## Zn2AsF in #160, P = 10 GPa
PBE+D3 results
theoretical bandgap: 0.49 eV

## PdNi in #221
MEAM (force field) results
volume per atom: 13.1 Å³ per atom

## In5Al2N7 in R-3m
DFT-PBE results
theoretical bandgap: 0.53 eV

## CsCl-type NbRu
revPBE results
remark: without LO-TO splitting
highest phonon wavenumber at q = 0 (without LO–TO splitting): 125 1/cm

## ordered Zr0.5Ti0.5O2 in #13
hybrid DFT (HSE06) results
theoretical bandgap: 4.33 eV
expt.: Zr0.5Ti0.5O2 (alloy, Pbcn): band gap 3.65 eV (diffuse reflectance at room temperature)

## NbMo3S8 in #25, under biaxial strain of -2.4% in the (010) plane
PBE+D3(BJ) results
theoretical bandgap: 0.00 eV

## Sc2B3N5 in #5
DFT-PBEsol results
calculated density: 3.692 g/cc
nearest-neighbor distance averaged over all atoms: 1.608 Å
a-axis length: 7.490 Å
b: 4.984 Å
c-axis lattice parameter: 5.199 Å
lattice angle β of the conventional cell: 116.9 degrees

## AlP in #187, P = 2 GPa
rev-vdW-DF2 results
calculated density: 2.920 g/cc
nearest-neighbor distance averaged over all atoms: 2.547 Å
closest interatomic contact involving aluminum: 2.547 Å
expt.: AlP (cubic, F-43m) at ambient pressure: density 2.4 g/cm³ (300 K)

## L12 MnPt3 in #221
DFT-PBE results
volume per atom: 15.1 Å³ per atom
expt.: volume 14.80 Å³/atom (diffraction)

## Li2PdGa in #216
DFT-PBEsol results
volume per atom: 13.8 Å³ per atom

## ScGaAlInO6 in #146
SevenNet-0 (machine-learned potential) results
volume per atom: 11.8 Å³ per atom

## BaSrHf2S6 in #187, lattice parameters set to BaSrTi2S6 values
RPBE results
theoretical bandgap: 0.00 eV

## KSnSb in #186
WC results
volume per atom: 35.6 Å³ per atom
expt.: volume 35.89 Å³/atom (diffraction)

## AlSb in #216, -4.5% (001) biaxial strain, out-of-plane dimension fixed
DFT (LDA) results
remark: without LO-TO splitting
highest phonon wavenumber at q = 0 (without LO–TO splitting): 356 1/cm
expt.: unstrained AlSb (F-43m): highest zone-centre phonon 319 cm⁻¹ (infrared reststrahlen reflectivity)

## Sn8S2Se3Te3 in #25, under biaxial strain of +1% in the (010) plane
rev-vdW-DF2 results
theoretical bandgap: 0.00 eV

## ordered GaP0.25As0.75 in #160
GFN1-xTB (tight binding) results
volume per atom: 23.6 Å³ per atom